Computed values

compound & space group & case & measured & functional & calculated direct band gap [eV] \\
\hline
monoclinic GaAlO3 & C2/m & -1% biaxial strain in the (001) plane & GaAlO3 (alloy, R-3c): band gap 6.45 eV (film, XPS energy-loss onset) & HSE06@PBE & 5.556 \\
LaBiAl2O6 & P-3m1 & - & - & HSE06@PBE & 3.790 \\